Formula & Symmetry & System & Functional & Remark & Result & experiment \\
\hline
BaCa2Al & Cmcm & - & PBEsol & - & Θ_D (elastic) 190.3 K & - \\
TaNb2WC4 & R3m & - & PET-OMAD-S (machine-learned potential) & - & bulk modulus K 300 GPa & - \\
Ta3HfO8 & I4/mmm & - & r²SCAN & - & lattice parameter a 4.998 Å; unit-cell edge length c 9.953 Å; crystal density 11.34 g/cm³; average distance from each atom to its closest neighbor 2.152 Å & - \\
Nb4Ir4Ga2BiSb & I-4 & +2.25% shear deformation between [110] and [001] & HSE06 & - & theoretical lowest direct bandgap 1.031 eV; reciprocal of the direction-averaged inverse hole effective mass 0.463 m_0; total energy per atom referenced to zero strain 2.637 meV per atom; tangential stress 1.974 GPa & - \\
In2Ga3AlAs6 & C222 & (001) in-plane biaxial strain of +1.5% & TM & - & total energy per atom referenced to zero strain 3.146 meV per atom; average in-plane normal stress (+ tensile, − compressive) 1.307 GPa & - \\
SnPtS4 & Imma & - & SG4 & - & atomic volume 22 Å3/atom & - \\
TiSnPtS6 & P3m1 & (0001) in-plane biaxial strain of -0.8% & r2SCAN+rVV10 & - & lattice parameter a 3.518 Å; unit-cell edge length c 17.09 Å; crystal density 5.023 g/cm³; average distance from each atom to its closest neighbor 2.454 Å; shortest S nearest-neighbour distance 2.383 Å; largest S–ligand distance in the first coordination shell 2.534 Å & - \\
CuIn3As2S2 & P-4m2 & - & PET-MAD-S 1.6 (machine-learned potential) & - & formation enthalpy -0.5 eV atom⁻¹ & - \\
GdRhGa & P-62m & lattice parameters set to LaRhGa values & BEEF-vdW & - & theoretical E_g 0.0 eV & - \\
LaIr2AsSi & I4mm & - & HSE06 & without LO-TO splitting & maximum zone-center phonon frequency (no LO-TO splitting) 380 cm-1 & - \\
chalcopyrite zinc germanium arsenide & - & under 0.5 GPa pressure & HSE06 & - & theoretical lowest direct bandgap 1.071 eV & ZnGeAs2 (chalcopyrite, I-42d) at ambient pressure: band gap 1.15 eV (300 K) \\
Al4ZrTiO10 & Amm2 & - & SevenNet-l3i5 (machine-learned potential) & - & atomic volume 11 Å3/atom & - \\
Cu4Zn5 & I4/mmm & +1% biaxial strain in the (001) plane & r²SCAN & - & atomic volume 13 Å3/atom & - \\
Ga4AsBi3 & R3m & - & PBEsol & - & theoretical E_g 0.0 eV & - \\
NaLiBeGeSe4 & I-4 & uniaxial [001] strain of +1% & LDA & - & CBM effective mass 0.60 m_0 & - \\
Mo2Re2S3Te5 & P3m1 & under 2 GPa pressure & rVV10 & - & electronic DOS in a window of about ±0.4 eV centered on the Fermi energy 0.497 states/eV per atom; spin polarisation near the Fermi level 2.42 %; max. atomic spin moment m_s 0.127 Bohr magnetons & - \\
TiNbF6 & Fm-3m & - & LDA & doubtful & max. atomic spin moment m_s 1.236 Bohr magnetons & - \\
Ta6Te & C2/c & - & HSE06 & - & theoretical E_g 0.0 eV & - \\
Ba2NbIrO6 & Fm-3m & - & SevenNet-l3i5 (machine-learned potential) & - & longitudinal wave speed c_L in a polycrystal 5.644 km/s; transverse wave speed c_T in a polycrystalline solid 2.954 km/s; Θ_D (elastic) 409.4 K & - \\
ilmenite-type lithium niobate & - & uniaxial [1-100] strain of +1.5% & PBEsol & - & theoretical E_g 3.9 eV & unstrained LiNbO3 (R3c): band gap 3.88 eV (UV absorption edge) \\
CaLi4P2 & Cmmm & - & MS2 & doubtful: it includes the strain energy of another functional's geometry & formation enthalpy -0.7 eV atom⁻¹ & - \\
CsCrSO6 & P312 & ++− spin pattern & HSE06 & - & theoretical E_g 2.2 eV & - \\
SnHg3S4 & P-43m & - & PBEsol & - & formation enthalpy -0.2 eV atom⁻¹ & - \\
CdAlBSnO6 & R3 & - & PBEsol & - & atomic volume 11 Å3/atom & - \\